Within r²SCAN, Ba4Zn3F14 (P-62m) is found to have a refractive indices for light polarised (across c) of 1.553 and a refractive indices for light polarised (along c) of 1.551. Within r²SCAN, CsCuO<sub>2</sub> (No. 63) is found to have a volume of 21.9 Å³/atom. Measurements on it find a volume of 21.59 Å³/atom (diffraction). Within PBEsol+SOC, Sr<sub>3</sub>Ir<sub>4</sub>Ga<sub>4</sub> (No. 217) is found to have an electron phonon coupling lambda of 0.52, a three lowest branches share of lambda of 17 %, a superconducting temperature of 1.0 K, a superconducting temperature anisotropic of 1.0 K, a superconducting temperature by McMillan's formula of 1.2 K and a superconducting temperature by Allen and Dynes formula of 1.2 K. LaY7O12 (I212121) was studied in r²SCAN, where its refractive indices for light polarised (along a) equals 1.949, its refractive indices for light polarised (along b) equals 1.944 and its refractive indices for light polarised (along c) equals 1.950. Within r²SCAN, Ca2Sb2O7 (Imma) (at 300 K) is found to have a cubic forces at classical thermal displacements percent of harmonic of 14, a four phonon percent of heat carrying phonons scattering of 20 and a tunnelling percent of conductivity of 23. Within r2SCAN+U, LaUO<sub>2</sub>Cl<sub>2</sub> (No. 99) is found to have a rms displacement at 298 K (La, c) of 0.080 Å, a rms displacement at 298 K (La, perpendicular to c) of 0.075 Å, a rms displacement at 298 K (U, c) of 0.076 Å, a rms displacement at 298 K (U, perpendicular to c) of 0.078 Å, a rms displacement at 298 K (O, c) of 0.094 Å and a rms displacement at 298 K (O, perpendicular to c) of 0.089 Å. Ga<sub>2</sub>Te<sub>2</sub>S (No. 44) was studied in r2SCAN+rVV10 and r2SCAN, where its mean longitudinal polar phonon equals 26 meV. Sc<sub>5</sub>Ge<sub>4</sub> (No. 62) was studied in r²SCAN, where its rms displacement at 298 K (Sc, a) equals 0.089 Å, its rms displacement at 298 K (Sc, b) equals 0.084 Å, its rms displacement at 298 K (Sc, c) equals 0.083 Å, its rms displacement at 298 K (Ge, a) equals 0.086 Å, its rms displacement at 298 K (Ge, b) equals 0.080 Å and its rms displacement at 298 K (Ge, c) equals 0.083 Å. Sr<sub>2</sub>H<sub>3</sub>I (No. 164) (calculated at 300 K) was studied in r²SCAN, where its frequency below which heat is carried in 100 nm grains (50%) equals 61 cm-1 and its frequency below which heat is carried in 100 nm grains (90%) equals 119 cm-1. Cr<sub>4</sub>SnS<sub>8</sub> (No. 216) (calculated at 300 K) was studied in r²SCAN, where its cubic forces at classical thermal displacements percent of harmonic equals 17, its four phonon percent of heat carrying phonons scattering equals 5 and its tunnelling percent of conductivity equals 1. Within HSE06+SOC, electron carriers in CsNa<sub>3</sub>Li<sub>12</sub>Ge<sub>4</sub>O<sub>16</sub> (No. 87) is found to have a Seebeck coefficient at 600 K (doping 1e+18 per cm³) of -492 μV/K, a Seebeck coefficient at 600 K (doping 1e+19 per cm³) of -297 μV/K and a Seebeck coefficient at 600 K (doping 1e+20 per cm³) of -123 μV/K. YNi<sub>2</sub>Al<sub>3</sub> (No. 191) was studied in r²SCAN, where its superconducting temperature at other mu star (0.10) equals 0.00 K and its superconducting temperature at other mu star (0.16) equals 0.00 K. Within r2SCAN+rVV10, BaSrGeS<sub>4</sub> (No. 11) is found to have a theoretical band gap of 2.91 eV. Within r2SCAN+U, γ-manganese oxyhydroxide (No. 14) is found to have a mean phonon frequency (Mn) of 271 cm-1, a mean phonon frequency (O) of 451 cm-1 and a mean phonon frequency (H) of 1614 cm-1. Sm<sub>3</sub>SbO<sub>3</sub> (No. 12) was studied in r²SCAN, where its isochoric specific heat at 298 K equals 0.247 J/(g K). Within r²SCAN, Cu<sub>2</sub>BeSiS<sub>4</sub> (No. 121) (remark: signs depend on the cell's orientation) is found to have a Pockels coefficient (r63) of 0.55 pm/V and a Pockels coefficient (r41) of 0.19 pm/V.